Simulation summary

DFT (PBEsol) gives rhombohedral CsK3Ta3BiO12 in R-3m a volume of 13.4 Å³ per atom.
hybrid DFT (HSE06) gives orthorhombic ordered BaHf0.5Zr0.5F6 in C222 a volume of 15.0 Å³ per atom.
r2SCAN+SOC gives tetragonal LaPd4In2 in I4/mmm a volume of 19.3 Å³ per atom.
DFT (PBEsol) predicts that monoclinic Pd2Au2Cu in C2/m has a volume of 15.0 Å³ per atom.
MACE-MPA-0 (machine-learned potential) predicts that HfNiAuAl in P-3m1 has a volume of 16.4 Å³ per atom.
MACE-MPA-0 (machine-learned potential) predicts that tetragonal Sc2Cu2In in P4/mbm has a volume of 18.5 Å³ per atom.
DFT (r2SCAN) predicts that Sc3Ti5N8 in R-3m has a volume of 10.1 Å³ per atom.
PBEsol+D3(BJ) predicts that ZnP2 in Pna21 has a volume of 18.7 Å³ per atom. When ZnP2 (P43212) is measured, the volume is 19.82 Å³/atom (diffraction).
hybrid DFT (HSE06) predicts that monoclinic InGa2Al3P6 in C2 has a volume of 21.2 Å³ per atom.
DFT (r2SCAN) gives rhombohedral YInSe2 in R-3m a volume of 28.6 Å³ per atom.
DFT (r2SCAN) predicts that triclinic ordered AgSn0.5Ge0.5SiP3 in P1 has a volume of 21.0 Å³ per atom.
DFT (r2SCAN) gives monoclinic CuI2Br in P21/m a volume of 32.7 Å³ per atom.
SevenNet-0 (machine-learned potential) predicts that Ag4Cu in P4/mmm has a volume of 16.9 Å³ per atom.
DFT (PBEsol) predicts that cubic perovskite lead metagermanate has a volume of 11.3 Å³ per atom. As measured, PbGeO3 (R-3) has a volume of 17.08 Å³/atom (293 K, diffraction).
hybrid DFT (HSE06) gives orthorhombic B3AlNP3 in Amm2 a volume of 11.7 Å³ per atom.
r2SCAN+SOC gives triclinic Ti5Mo in P-1 a volume of 16.8 Å³ per atom.
rev-vdW-DF2 gives monoclinic SnMoSe3Te in Pm a volume of 24.7 Å³ per atom.
DFT (PBEsol) gives Sr2SiGeF2 in Cm a volume of 20.1 Å³ per atom.
DFT (r2SCAN) gives tetragonal Pt5Pd in P4/mmm a volume of 15.2 Å³ per atom.
DFT (LDA) gives hexagonal In2BiSb3 in P-6m2 a volume of 27.4 Å³ per atom.
MACE-MPA-0 (machine-learned potential) gives cubic Li2CaGe in Fm-3m a volume of 18.4 Å³ per atom.
DFT (PBEsol) predicts that orthorhombic SrPdIn4 in Cmcm has a volume of 24.0 Å³ per atom.
DFT (PBEsol) gives orthorhombic Zr2Zn3Al2Sn in F222 a volume of 17.1 Å³ per atom.
DFT (PBEsol) gives Pb2CdSSe2 in I4mm a volume of 25.6 Å³ per atom.
PET-OMat-S (machine-learned potential) predicts that monoclinic BaAs2P in C2/m has a volume of 27.7 Å³ per atom.
rev-vdW-DF2 predicts that orthorhombic SnSTe in Pmc21 has a volume of 27.6 Å³ per atom.
DFT (PBEsol) predicts that monoclinic KNa2Au3C6 in C2/m has a volume of 19.9 Å³ per atom.
r2SCAN+D3(BJ) gives Zr2NbSnS6Te2 in Cm a volume of 24.5 Å³ per atom.
DFT (PBEsol) predicts that rhombohedral In3Se in R-3m has a volume of 25.9 Å³ per atom.
DFT (PBEsol) gives orthorhombic Ni2AgCuAl4 in Pmm2 a volume of 13.4 Å³ per atom.
rVV10 gives AlPS4 in C2/m a volume of 20.8 Å³ per atom. As measured, AlPS4 (P222) has a volume of 23.99 Å³/atom (diffraction).
DFT (r2SCAN) gives monoclinic ordered Mg0.5Zn2.5Au in C2/m a volume of 16.2 Å³ per atom.